Compound & Symmetry & Case & measured & Method & Theoretical band gap [eV] \\
\hline
MgHg$_2$Pb$_2$Se$_5$ & I$\bar{4}$m2 & - & - & GW (G0W0@PBEsol) & 1.25 \\
InSbSe4 & P-1 & - & - & HSE06+D3(BJ) & 0.00 \\
2H-germanium & - & +4.5% biaxial strain in (11$\bar{2}$0), no Poisson relaxation & - & PBEsol & 0.00 \\
Ni3Sb & P63/mmc & at 5 GPa & - & LAK & 0.00 \\
Pt$_2$In$_3$ & P$\bar{3}$m1 & -4.5% [0001] uniaxial strain & - & HSE06 & 0.00 \\
SrPbO3 & Imma & on the lattice of SrPtO3 & unstrained SrPbO3 (Pnma): band gap = 1.76 eV (optical) & HSE06 & 1.93 \\
copper monoxide & R3m & biaxially strained by +0.8% in the (0001) plane & - & WC & 0.00 \\
TiNbRu$_3$Al$_3$ & Pmm2 & - & - & vdW-DF3-opt2 & 0.00 \\